Calculated properties

boron thiophosphate (I222) | r2SCAN+rVV10 | volume 22 Å³ per atom [experimental value: volume = 22.15 Å³/atom (diffraction)]
Bi2Al5Se8Br5 (P3m1) | r2SCAN+rVV10 | density 4.68 g/cm³ | energy above competing phases 30 meV/atom | cohesive energy 3.56 eV/atom
Ca2VCl6 (R-3) | PBE | formation energy -2.0 eV per atom
HfReOs (Cmcm) | PBE | density 18.00 g/cm³ | energy above competing phases 64 meV/atom | cohesive energy 7.94 eV/atom | states at Fermi level 1.00 per eV per atom